Calculated properties

tetragonal InN4Sc2Y (I-4m2, #119)
functional: HSE06 hybrid DFT
theoretical E_g: 1.81 eV

monoclinic HfO4Zn2 (C2/m, #12)
functional: DFT (PBEsol)
lowest ω_opt(Γ) (< 0 if imaginary): 79.08 cm⁻¹
relative permittivity ε_r (electronic contribution, averaged over directions): 4.203
n_avg (long-wavelength limit, mean over directions): 2.050

rhombohedral Ta4W (R-3m, #166)
functional: r2SCAN meta-GGA
length of lattice vector a: 4.625 angstrom
unit-cell parameter c: 14.21 angstrom
ρ_calc: 17.18 g/cm^3
average nearest-neighbor distance: 2.790 angstrom
shortest Ta–neighbor distance in the first coordination shell: 2.770 angstrom
longest Ta–neighbour distance in the first coordination sphere: 3.255 angstrom

orthorhombic Al3BP4 (Pmm2, #25)
functional: DFT (PBEsol)
lowest ω_opt(Γ) (< 0 if imaginary): 113.6 cm⁻¹

tetragonal Hg2Si2Sr (I4/mmm, #139)
functional: rev-vdW-DF2
V/N: 24.0 A^3/atom

tetragonal CuScTe2 (P-421m, #113)
functional: evGW0@r2SCAN
theoretical smallest valence-to-conduction band gap at the same k-point: 1.119 eV

orthorhombic Co6Pd3Rh (Amm2, #38)
functional: PET-OMat-S (machine-learned potential)
V/N: 12.6 A^3/atom

zinc-blende BeS (F-43m, #216), biaxial ε_∥ = -0.5%, (111) plane
functional: WC
elastic strain energy: 0.662 meV per atom
mean in-plane stress σ_∥ (positive = tensile): -1.180 GPa

orthorhombic ClF3Hg2Tl4 (C222, #21)
functional: r2SCAN meta-GGA
ρ_calc: 7.968 g/cm^3
average nearest-neighbor distance: 2.780 angstrom
length of lattice vector a: 6.329 angstrom
unit-cell parameter b: 13.66 angstrom
unit-cell parameter c: 6.319 angstrom
avg. distance from F to its 4 NNs: 2.598 angstrom

tetragonal In3Ru (P42/mnm, #136)
functional: r2SCAN meta-GGA
length of lattice vector a: 7.022 angstrom
unit-cell parameter c: 7.298 angstrom
ρ_calc: 8.223 g/cm^3
average nearest-neighbor distance: 2.669 angstrom
avg. distance from In to its 2 NNs: 2.708 angstrom
expt.: a = 7.003, c = 7.247 Å (diffraction)

monoclinic Lu2O7Sn2 (C2/m, #12)
functional: DFT (PBEsol)
ΔE_f: -2.47 eV atom⁻¹

monoclinic AlCoSi (P21/m, #11), at 3 GPa
functional: r2SCAN meta-GGA
mean density of states in a window of roughly ±0.2 eV centred on E_F: 0.443 states/eV per atom

Sc3Zn2Ga (P-3m1), -0.8% biaxial strain in the (0001) plane
functional: r2SCAN meta-GGA
remark: without LO-TO splitting
ω_max(Γ): 244 cm⁻¹

Zn4OTeS2 (P-42m)
functional: SevenNet-0 (machine-learned potential)
V/N: 20.2 A^3/atom

tetragonal AlGaK2Te4 (I-42m, #121)
functional: HSE06 hybrid DFT
c13: 6.75 GPa
c33: 62.01 GPa
c44: 10.20 GPa
polycrystalline Poisson's ratio ν (Hill average): 0.239
longitudinal wave speed c_L in a polycrystal: 2.816 km s⁻¹
transverse elastic wave velocity in the polycrystal: 1.648 km s⁻¹

Ca4Ir2Pt2C3N (Fmmm), on the lattice of Sr4Ir2Pt2C3N
functional: optB86b-vdW
mean density of states in a window of roughly ±0.4 eV centred on E_F: 0.374 states/eV per atom

hexagonal CuKS (P63/mmc, #194)
functional: DFT (PBEsol)
V/N: 20.8 A^3/atom

cubic InMgY2 (Fm-3m, #225)
functional: DFT (PBEsol)
remark: without LO-TO splitting
ω_max(Γ): 223 cm⁻¹

Co4Hf3Ga (Im-3m)
functional: r2SCAN meta-GGA
ΔE_f: -0.35 eV atom⁻¹

chalcopyrite AgGaSe2 (I-42d), +2.4% uniaxial strain along [110]
functional: PET-OMAD-S+D3(BJ) (machine-learned potential)
V/N: 23.6 A^3/atom
expt.: unstrained AgGaSe2 (I-42d): volume 24.42 Å³/atom (diffraction)

tetragonal NiSiSr (P4/nmm, #129), biaxial ε_∥ = +0.5%, (001) plane
functional: PBEsol+DMFT
largest long-lived d-shell local moment in the paramagnetic state: 0.058 Bohr magnetons
largest unscreened (instantaneous) d-shell local moment: 0.976 Bohr magnetons
QP mass enhancement: 1.108

orthorhombic Ba2CaO4Zn (Cmmm, #65)
functional: DFT-LDA
remark: doubtful: the cell and its end members may not have kept one structure
mixing energy relative to Ca3ZnO4 and Ba3ZnO4 in the Cmmm structure: 123.8 meV per atom

SnGeN2 (I-42d), on the lattice of ZnGeN2
functional: HSE06 hybrid DFT
mean density of states in a window of roughly ±0.2 eV centred on E_F: 0.216 states/eV per atom

orthorhombic GeSi2Sn3 (Imm2, #44)
functional: DFT (PBEsol)
compression modulus: 57 GPa

hexagonal Al6ScY (P-6m2, #187)
functional: r2SCAN meta-GGA
mean density of states in a window of roughly ±0.2 eV centred on E_F: 0.346 states/eV per atom

MnSi2 (P6222)
functional: MACE-MPA-0 (machine-learned potential)
polycrystalline shear modulus in the Voigt-Reuss-Hill approximation: 174.5 GPa
Hill Young's modulus E_H: 438.5 GPa
c11: 501.7 GPa
c12: 182.8 GPa
c13: 193.8 GPa
c33: 563.6 GPa

monoclinic BaO8PbTi3 (Cm, #8)
functional: r2SCAN meta-GGA
theoretical E_g: 2.63 eV

hexagonal HgSnYb (P63mc, #186)
functional: HSE03
V/N: 26.6 A^3/atom

orthorhombic ordered CdS0.4Te0.6 (Imm2, #44)
functional: PET-MAD-S 1.6 (machine-learned potential)
V/N: 30.9 A^3/atom

cubic Ca2FN (Fd-3m, #227)
functional: DFT (PBEsol)
static dielectric constant ε_0: 19.4

BaCaMo4O8 (Amm2), +3.6% uniaxial strain along [001]
functional: MS-B86bl
mean density of states in a window of roughly ±0.4 eV centred on E_F: 0.307 states/eV per atom

monoclinic AsCu2PPt2S4 (Cm, #8)
functional: DFT (PBEsol)
V/N: 16.7 A^3/atom